First-principles data

Formula; Symmetry; Functional; Volume per atom [Å^3/atom]; measured
Ce₄PuO₁₀; I4/mmm; r2SCAN; 13.3; -
Y₆Al₃S₁₄; P3; r2SCAN; 21.2; -
C₁₀H₁₈BF₃NO₃PS; P1̄; r2SCAN+rVV10; 9.5; -
Ti3Ni2Pd3; Immm; r2SCAN; 14.1; -
CsSmSiS₄; P2₁2₁2₁; r2SCAN+rVV10; 26.9; volume 27.34 Å³/atom (diffraction)
LaPdCuAl₂; P4/nmm; r2SCAN; 19.1; -
SrPdZnSb₂; P4/nmm; r2SCAN; 24.2; -
Mg₆Rh₂Au; P3̄m1; r2SCAN; 17.1; -
BaZnSbF7; P21/c; r2SCAN; 14.7; -
InSnAsSe; P3m1; r2SCAN+rVV10; 29.1; -
Rh₄Ge₃Sb; Pm; r2SCAN; 16.1; -
Cu₂O(SeO₄); C2/m; r2SCAN+U; 12.7; -